Calculated properties

Within SevenNet-l3i5 (machine-learned potential), trigonal LiAgCu in P3m1 is found to have a volume of 14.9 Å³ per atom.
trigonal tellurium (Te) in P3$_{1}$21 (+1% [0001] uniaxial strain) was studied in DFT-HSE06, where its volume equals 36.3 Å³ per atom. When unstrained Te (P3121) is measured, the volume is 33.94 Å³/atom (diffraction).
rhombohedral Cd$_{2}$Zn$_{3}$Se$_{3}$Te$_{2}$ in R3m ((11$\bar{2}$0) in-plane biaxial strain of -1%) was studied in Stillinger-Weber (force field), where its volume equals 26.5 Å³ per atom.
monoclinic Li$_{2}$Sn$_{2}$Se$_{3}$ in C2/m was studied in PET-OMAD-S (machine-learned potential), where its volume equals 23.3 Å³ per atom.
Within DFT-r2SCAN, tetragonal AuZnAl$_{4}$ in I4$_{1}$/amd is found to have a volume of 17.6 Å³ per atom.
Ta2W3 in R-3m was studied in DFT-PBEsol, where its volume equals 16.3 Å³ per atom.
cubic RhNiCuSn in F$\bar{4}$3m was studied in PET-OMat-S (machine-learned potential), where its volume equals 14.3 Å³ per atom.
Within DFT-r2SCAN, rhombohedral SrCaBi$_{2}$O$_{6}$ in R3 ((10$\bar{1}$0) in-plane biaxial strain of -2.25%) is found to have a volume of 14.9 Å³ per atom.
SeO2 in P42/mbc was studied in DFT (LDA), where its volume equals 13.6 Å³ per atom. In the lab, it shows a volume of 14.75 Å³/atom (286 K, diffraction).
Within r²SCAN+D3(BJ), Al2GaP3 in R3 is found to have a volume of 20.2 Å³ per atom.
Within Stillinger-Weber (force field), orthorhombic CdZnSeTe in I2$_{1}$2$_{1}$2$_{1}$ (at 6 GPa) is found to have a volume of 25.7 Å³ per atom.
Within PET-MAD-S 1.6 (machine-learned potential), rhombohedral cadmium cyanamide (CdCN$_{2}$) in R$\bar{3}$m ((0001) in-plane biaxial strain of -1%) is found to have a volume of 13.0 Å³ per atom. Measurements on unstrained CdCN2 (R-3m) find a volume of 13.10 Å³/atom (diffraction).